crystal  symmetry  case  theory  cell volume per atom [Å^3/atom]  lab value
RbK3S2  P-4m2  -  DFT (r2SCAN)  35.3  -
TiAl  Pmma  -  SevenNet-0 (machine-learned potential)  16.3  -
BaCaIrAgN  Imma  -  DFT (r2SCAN)  22.4  -
Li2BaS2  I4/mmm  -  hybrid DFT (HSE06)  20.1  -
RuCuGa2  P4/mmm  -  AM05  13.2  -
HfCuAl2  P4/mmm  -  optB88-vdW  16.2  -
RbK3Cu4O4  Imm2  -  MACE-MPA-0 (machine-learned potential)  22.7  -
CaAg3Au2  Imm2  -  hybrid DFT (HSE06)  20.3  -
AcHgO6I  P312  +1% biaxial strain in the (10-10) plane  DFT (r2SCAN)  15.8  -
Mo3IrPt2  P4/mmm  -  OFR2  14.9  -
SnSi2  I41/amd  -  DFT (r2SCAN)  24.6  -
AgZnPO4  I-4  -1.6% biaxial strain in the (001) plane  DFT (PBEsol)  13.9  unstrained AgZnPO4 (P21/c): volume 14.08 Å³/atom (296 K, diffraction)
BeZnTe2  P-4m2  +0.8% uniaxial strain along [110]  PET-OMat-S (machine-learned potential)  26.1  -
Pd2RhAl3  P-3m1  -  DFT-LDA  13.5  -
HgZn3Se4  P-43m  -  DFT (r2SCAN)  24.3  -
CsTlTiCl5Br  Imm2  -  hybrid DFT (HSE06)  31.6  -